Computed values

Fluorine on the oxygen site (F(O)) in O3-NaCrO2 (1 in 14) was studied in PBE+U (remark: not the ground state), where its computed largest spacing between adjacent energy levels near the Fermi level equals 1.930 eV and its computed energy separation between the highest filled and lowest empty states equals 0.409 eV.

Within PBEsol, the (10-11) tr3-CaSi2 surface (16.1 Å film) is found to have an electron work function of 3.86 eV.

Within HSE06+D3(BJ), the (110) B1 LiCl surface (10.7 Å film) is found to have a computed band gap of 6.39 eV. In the lab, bulk LiCl (Fm-3m) shows a band gap of 9.4 eV.

Within PBE+U, HfNb2VO8 in Pmmm is found to have a computed band gap of 0.00 eV.

Within PBEsol, a neutral Cl vacancy in Cs2AgInCl6 double perovskite in Fm-3m (30-atom cell) is found to have a mean outward relaxation of the nearest neighbours around the defect of 0.126 Å and a maximum host-atom displacement of 0.165 Å.

Within SevenNet-l3i5 (machine-learned potential), CoCuAl2 in Pmn21 is found to have a formation energy per atom of -0.38 eV/atom.

Within PBE+D3(BJ), Mo3S4SeTe in Cm is found to have a computed band gap of 0.70 eV.

Pd2AgSn2 in P3m1 was studied in PBEsol, where its average volume per atom equals 19.1 Å3/atom.

Within PBEsol, aluminum on the zinc site (Al(Zn)) in defect chalcopyrite ZnIn2Se4 (under +0.75% of biaxial strain in the (001) plane, 1 in 5) is found to have an a-axis length of 5.718 Å, a c of 11.51 Å, an average bond length at the dopant site (4 nearest neighbors) of 2.424 Å and an atomic volume change ΔΩ/Ω0 of 0.898 %.

The (100) surface of alpha-CdSO4 in Pmn21 (16.3 Å film) was studied in r2SCANh+D4, where its electron affinity χ equals 3.97 eV.

WMoN2 in P63/mmc was studied in PBE, where its electronic density of states near the Fermi level (within about 0.2 eV) equals 0.357 states/eV per atom.

Within r2SCAN, Li18Si7Ge in P3m1 is found to have an electronic density of states near the Fermi level (within about 0.4 eV) of 0.194 states/eV per atom.